Within DFT (r2SCAN), tetragonal Ga2Se2Te [I41md] is found to have a volume of 29 Å³ per atom. In experiments on it, the volume is 28.26 Å³/atom (diffraction).